- MgMnSi (magnesium manganese silicide) [P4/nmm], [001] axis strained uniaxially by +2.4%: PET-OMat-S (machine-learned potential) average volume per atom 15.7 Å3/atom
- VMnAl2 [P4/mmm]: DFT (LDA) average volume per atom 12.9 Å3/atom
- Nb₂Pd intermetallic [Fmmm]: hybrid DFT (HSE06) bulk modulus B 197 GPa
- PdMoO₄ (palladium molybdenum oxide) [P2/c]: PET-OMat-S (machine-learned potential) lowest zone-centre optic mode frequency (negative when imaginary) 95.63 cm^-1
- calcium selenate [I4₁/a], lattice parameters set to CaMoO₄ values: DFT (r2SCAN) computed smallest direct gap 4.227 eV
- orthorhombic strontium zirconate [Pnma], (100) in-plane biaxial strain of +3%: DFT (r2SCAN) average volume per atom 14.4 Å3/atom; vs experimental value: unstrained SrZrO3 (Pnma): volume = 13.79 Å³/atom (diffraction)
- Fe₆PtPd intermetallic [Fm3̄m], [001] axis strained uniaxially by +1.5%: EAM (force field) average volume per atom 12.3 Å3/atom
- Li₂HCl [R3̄m], (0001) in-plane biaxial strain of +3%: SCAN hole effective mass m_h* harmonically averaged over directions 0.894 m_e, E_strained − E_unstrained 4.421 meV per atom, average of the two in-plane principal stresses (tension taken as positive) 2.415 GPa
- UO₂Br [Cmcm]: LDA+U+SOC net spin moment 0.05 μB/atom
- FePd2PtNi4 [Pmmm], on the lattice of FeCo2PtNi4: v2-sregTM mean density of states in a window of roughly ±0.2 eV centred on E_F 0.973 states/eV per atom, spin polarization around the Fermi energy -56.45 %, largest local spin magnetic moment μ_spin 2.917 μ_B
- Nb3Co [P4/mmm], on the lattice of Nb3Ru: AM05 net spin moment 0.23 μB/atom
- Mg₄CeNdSi₄ (magnesium cerium neodymium silicide) [I4/mmm]: HISS mean density of states in a window of roughly ±0.2 eV centred on E_F 0.460 states/eV per atom, spin polarization around the Fermi energy 53.55 %, largest local spin magnetic moment μ_spin 3.466 μ_B
- Co₇Ir intermetallic [P4/mmm]: DFT (PBEsol) mean density of states in a window of roughly ±0.2 eV centred on E_F 1.243 states/eV per atom, spin polarization around the Fermi energy -63.91 %, largest local spin magnetic moment μ_spin 1.827 μ_B
- MnNi₃S₄ (manganese nickel sulfide) [P4̄3m]: DFT (r2SCAN) mean density of states in a window of roughly ±0.2 eV centred on E_F 0.509 states/eV per atom
- HfO₃ (hafnium oxide) [Cmcm], (010) in-plane biaxial strain of -0.5%: MS0 m_e* 0.91 m_e
- In4ZnS3 [P2/c]: vdW-DF-cx (remark: doubtful: it includes the strain energy of another functional's geometry) ΔE_f -0.40 eV atom⁻¹
- boron trichloride [P6₃/m], under an applied pressure of 8 GPa: PBEsol+D3 Voigt–Reuss–Hill shear modulus 25.01 GPa, Young's modulus (Voigt–Reuss–Hill average) 64.72 GPa, elastic stiffness c11 105.5 GPa, elastic stiffness c12 31.65 GPa, elastic stiffness c13 29.42 GPa
- InMn2Rh3 [P4/mmm]: DFT (LDA) net spin moment 1.38 μB/atom
- MgCd3Te4 [P-4m2]: TASK m_e* 0.17 m_e
- Sr₃In₂O₆ (strontium indium oxide) [I4/mmm]: SevenNet-0 (machine-learned potential) ΔE_f -2.21 eV atom⁻¹
- MgRuGa intermetallic [Amm2]: hybrid DFT (HSE06) (remark: without LO-TO splitting) ω_max(Γ) 371 cm^-1
- PrCoC2 [Cc]: DFT (PBEsol) average volume per atom 12.3 Å3/atom
- SrYMg4Ir2 [Amm2]: MACE-MPA-0 (machine-learned potential) lowest zone-centre optic mode frequency (negative when imaginary) 56.49 cm^-1
- ordered V₂CSn₀.₅Ge₀.₅ [P6̄m2]: AM05 (remark: doubtful: it includes the strain energy of another functional's geometry) ΔE_f -0.48 eV atom⁻¹